Computed values

Compound	Symmetry	System	Theory	Remark	Result	experiment
Cd4Hg2Se4TeS	Cm	-	r2SCAN+rVV10	-	calculated smallest direct gap 0.264 eV	-
Sr$_2$CaPbTe$_4$	P2/m	+0.5% axial strain in the [001] direction	GW (G0W0 from r2SCAN)	-	calculated smallest direct gap 3.099 eV	-
CdZrF$_6$	Fm-3m	at 16 GPa	DFT (r2SCAN)	-	volume 16.4 Å³/atom	-
InAl4BAs6	P3m1	-	DFT (PBEsol)	without LO-TO splitting	top optical phonon 620 cm-1	-
rock-salt LaSe	-	-	DFT (r2SCAN)	-	Poisson's ratio (Hill average) 0.294; longitudinal speed of sound in a polycrystal 4.342 km/s; transverse speed of sound in a polycrystal 2.345 km/s; elastic Debye temperature 255.3 K	Debye temperature 231 K (calorimetric, low-temperature specific heat)
Ir$_2$CoAl$_3$	P4/mmm	-	DFT (r2SCAN)	-	net moment 0.07 μB/atom	-
ZrAl	P4/mmm	-	DFT (r2SCAN)	-	density of states within about 0.2 eV of the Fermi level 0.682 states/eV per atom; mean Fermi velocity 5.280 10⁵ m/s; Drude plasma energy (mean over directions) 5.423 eV; Drude plasma energy (in the basal plane) 5.776 eV; Drude plasma energy (along c) 4.637 eV; resistivity times mean free path, ρλ (mean over directions) 9.923 10⁻¹⁶ Ω m²	-
Ba2LaZrO6	C2/m	-2.4% uniaxial strain along [010]	DFT (PBEsol)	without LO-TO splitting	top optical phonon 680 cm-1	-
ordered ZnS$_{0.25}$Se$_{0.5}$Te$_{0.25}$	R3m	-	AM05	-	energy of formation -0.59 eV/atom	-
Zr$_2$TiTe$_6$	C2/m	-	revTPSS	doubtful: it includes the strain energy of another functional's geometry	energy of formation -0.86 eV/atom	-
Ti$_3$TaNi$_2$	Fmm2	at the lattice parameters of Zr$_3$TaNi$_2$	DFT-LDA	-	density of states within about 0.2 eV of the Fermi level 1.513 states/eV per atom	-
Cs2H2FBr3	Fmm2	-	PET-MAD-S 1.6+D3(BJ) (machine-learned potential)	-	energy of formation -1.61 eV/atom	-
ordered Cd$_{0.5}$Zn$_{0.5}$Ga$_2$O$_4$	R3m	-	DFT (r2SCAN)	-	volume 10.9 Å³/atom	-
KYRuH$_6$	F-43m	-	DFT (PBEsol)	-	bulk modulus 63 GPa	-
weberite-type La$_3$TaO$_7$	-	+1% axial strain in the [100] direction	DFT (r2SCAN)	-	calculated band gap 3.98 eV	unstrained La3TaO7 (orthorhombic weberite, Cmcm): band gap 4.6 eV
TiRuFeGe	F-43m	+3% axial strain in the [001] direction	PET-OMat-S (machine-learned potential)	-	lowest optical phonon at the zone centre (negative if imaginary) 201.0 cm⁻¹	-
Na$_3$Ca$_3$AsSb$_2$	P-62m	-	PET-OMat-S (machine-learned potential)	-	elastic constant C44 24.82 GPa; Poisson's ratio (Hill average) 0.208; longitudinal speed of sound in a polycrystal 4.444 km/s; transverse speed of sound in a polycrystal 2.698 km/s; elastic Debye temperature 292.9 K	-
β-GaSe	-	-	PET-OMat-S+D3(BJ) (machine-learned potential)	-	volume 24.3 Å³/atom	volume 24.24 Å³/atom (diffraction)
Zn$_3$S$_2$Te	P3m1	-1.5% biaxial strain parallel to (0001)	DFT (PBEsol)	-	energy relative to the unstrained cell 4.994 meV/atom; mean in-plane stress, positive in tension -2.070 GPa	-
ordered Ag$_2$AuTa$_{0.5}$Nb$_{0.5}$S$_4$	P-4m2	-	r2SCAN-L	-	calculated band gap 1.37 eV	-
SnPbSeTe	Pmn2$_1$	-	rVV10	-	volume 32.5 Å³/atom	-
Sc$_3$YAlN$_5$	I4mm	-	DFT (PBEsol)	without LO-TO splitting	top optical phonon 776 cm-1	-
Pd$_3$CuNi$_2$In$_6$	R-3	-	SevenNet-l3i5 (machine-learned potential)	-	volume 19.6 Å³/atom	-
MoZr3Nb2N6	P-6m2	-	hybrid DFT (HSE06)	-	calculated band gap 0.00 eV	-
Pb$_2$SnS$_3$	Immm	-	MN15	-	calculated smallest direct gap 1.582 eV	-
Ti3MoRu2	P4/mmm	-	PBEsol+DMFT	-	largest lasting moment of a d shell in the paramagnet 0.180 μB; largest instantaneous moment of a d shell 1.782 μB; mass enhancement of the quasiparticles 1.135	-
Ag$_2$BiGaSe$_4$	I-4	-	PBE0	-	volume 28.5 Å³/atom	-
MgNi	P4/mmm	-	DFT (r2SCAN)	-	lattice constant a 2.932 Å; lattice constant c 3.182 Å; density 5.040 g/cm³; mean distance to the nearest neighbour 2.613 Å	a = 2.997, c = 3.166 Å
SnCdSeTe	Pm	at the lattice parameters of SnZnSeTe	HISS	doubtful	calculated smallest direct gap 1.139 eV	-
ordered In$_{0.75}$Ga$_{0.25}$Sb$_{0.25}$As$_{0.75}$	Amm2	-	optPBE-vdW	-	volume 30.1 Å³/atom	-
ordered PtSi$_{0.5}$Ge$_{1.5}$	Pn-3m	-	hybrid DFT (HSE06)	-	energy of formation -0.38 eV/atom	-
HfNbSnC	P-3m1	-	hybrid DFT (HSE06)	-	volume 16.5 Å³/atom	-